Simulation summary

formula, symmetry, case, functional, remark, result, expt.
RuAl2, Fddd, -, PBEsol, -, incompressibility 180 GPa, -
SiC, Imm2, "+1.6% biaxial strain parallel to (100), zero out-of-plane strain", evGW0@r²SCAN, -, computed energy band gap 1.19 eV, unstrained SiC (phase not stated): band gap = 3.25 eV
MoAlN2, P3m1, -, LAK, -, cell volume per atom 11.4 Å³/atom, -
ReNiPdSe6, P312, -, rev-vdW-DF2, -, computed energy band gap 0.00 eV, -
ScSb2Se2S2Br, C2/m, -2% strain applied along the [010] axis, r²SCAN+D3(BJ), -, computed minimum direct band gap 1.698 eV, -
cristobalite-type AlPO4, I-4, +2.25% strain applied along the [100] axis, HSE06, doubtful: two programs disagree under PBEsol, average nearest-neighbor distance 1.554 Å; distance from P to its farthest first-shell neighbor 1.519 Å, -
Ca3SnF2, Cmcm, "+1.6% biaxial strain in the (001) plane, other dimensions held", PBEsol, doubtful, static εr 26.0, -
Sc4Sb3S, Cmmm, -, LDA, -, density of states within about 0.2 eV of the Fermi energy 0.338 states/eV per atom, -
zinc-blende BeSe, F-43m, -, r2SCAN, without LO-TO splitting, maximum zone-center phonon frequency (no LO-TO splitting) 493 cm⁻¹, "BeSe (F-43m): highest zone-centre phonon = 501 cm⁻¹ (film, Raman scattering)"
NbMo3Se2Te6, P3m1, -, r²SCAN+rVV10, -, E_f -0.46 eV/atom, -
CsScSe2, R3m, -, r2SCAN, -, E_f -1.83 eV/atom, -
HgCN2, P21/c, "biaxial ε∥ = +1.5%, (010) plane", HSE06, -, computed energy band gap 3.28 eV, -
SrB2Se4, Cccm, -, PET-OMAD-S+D3(BJ) (machine-learned potential), -, VRH shear modulus G 26.03 GPa; Young's modulus E in the Hill approximation 64.61 GPa; Poisson's ratio (Hill) 0.241; longitudinal wave velocity of the polycrystalline aggregate 3.963 km/s; transverse sound velocity vt of the polycrystalline aggregate 2.316 km/s; Debye temperature ΘD from the average sound velocity 278.1 K, -
InGaBP3, P63mc, "-3% biaxial strain in the (0001) plane, other dimensions held", sX-LDA, doubtful: the gap is so narrow that the bands may be crossed or inverted, computed minimum direct band gap 0.338 eV, -
Li3SO4F, P-43m, -, optB86b-vdW, -, cell volume per atom 10.2 Å³/atom, -
Mg2Zn2S3Se, P3m1, +1% strain applied along the [11-20] axis, HSE12s, -, computed energy band gap 3.04 eV, -
TiCrNiAl, F-43m, +2.4% uniaxial strain along [001], AM05, -, density of states within about 0.2 eV of the Fermi energy 1.471 states/eV per atom; average Fermi velocity 1.242 10⁵ m/s; DOS spin polarization near EF -74.92 %; largest atomic spin magnetic moment 1.048 μB; strain energy 1.906 meV/atom; tension-positive uniaxial stress 1.878 GPa, -
CaIrCoSi2, I-4m2, -, PBEsol, -, "C33 219.5 GPa; C44 87.04 GPa; unscreened plasma energy averaged over polarisation directions 4.235 eV; ħω_p,ab 3.844 eV; ħω_p,c 4.924 eV; ⟨ρλ⟩ (orientational average) 15.80 10⁻¹⁶ Ω m²", -
CuAlSnS4, I-4, -, MACE-MPA-0 (machine-learned potential), -, cell volume per atom 22.3 Å³/atom, -
ordered In0.5Al0.5, P21/m, in the InSn lattice, LDA, -, density of states within about 0.2 eV of the Fermi energy 0.478 states/eV per atom; average Fermi velocity 10.38 10⁵ m/s, -
ordered Mg0.4Cd0.6Se, I-4m2, "biaxial ε∥ = +1%, (001) plane", DD-r²SCANH, -, computed minimum direct band gap 2.796 eV, -
NiAs-type TiS, -, -, LDA, -, density of states within about 0.2 eV of the Fermi energy 0.556 states/eV per atom; average Fermi velocity 2.788 10⁵ m/s, -
Ni4GaAl3, P4/mmm, -, HSE06, doubtful: it includes the strain energy of another functional's geometry, E_f -0.65 eV/atom, -
HfTi4ZrN6, P4/mmm, -, r²SCAN+SOC, doubtful: it includes the strain energy of another functional's geometry, E_f -1.90 eV/atom, -